compound & space group & case & theory & remark & result & experiment \\
\hline
vysotskite (PdS) & - & +2.4% strain along the [100] axis, no transverse cell relaxation & r²SCAN0 & - & theoretical bandgap 1.65 eV & PdS (P42/m): band gap = 1.6 eV (approximate, n-type) \\
SrIn2CdCl6 & R3 & - & LDA & doubtful: it relaxed to a cell whose proportions differ from the given one's by over 8% & theoretical smallest direct gap 3.021 eV & - \\
MnPd6Au2 & C2/m & - & PBEsol & - & net magnetic moment μ 0.55 μ_B/atom & - \\
Pb4SSe2Te & Cccm & - & mBJ & doubtful & directionally averaged hole effective mass (harmonic mean) 0.144 m₀ & - \\
SiO2 & P21/c & - & r2SCAN & - & theoretical bandgap 6.41 eV & SiO2 (P3121): band gap = 8.6 eV (XPS valence edge plus core-level electron energy loss onset) \\
C5H4N2S2 & P21/m & - & r²SCANh & - & theoretical bandgap 1.41 eV & - \\
pyrite-type GeN2 & - & -3% strain along the [111] axis, no transverse cell relaxation & GW (G₀W₀@r²SCAN) & - & theoretical smallest direct gap 5.055 eV; median energy of optical transitions 10.65 eV & - \\
YHfIr2 & P4/mmm & - & SOGGA & - & C13 147.2 GPa; C33 263.4 GPa; C44 67.18 GPa; Poisson's ratio (Hill) 0.346; speed of sound (longitudinal, polycrystalline) 4.130 km s⁻¹; transverse acoustic velocity vT in polycrystalline form 2.003 km s⁻¹ & - \\
FeB2 & P6/mmm & - & PBEsol & - & atomic volume 7.1 Å³ per atom & volume = 8.12 Å³/atom (diffraction) \\
MgNi5 & P-62m & - & WC & - & net magnetic moment μ 0.32 μ_B/atom & - \\
In3N2As & I-4m2 & - & LDA & - & K0 100 GPa & - \\
K3Rb3H4Br2 & C2 & - & HISS & - & theoretical bandgap 4.94 eV & - \\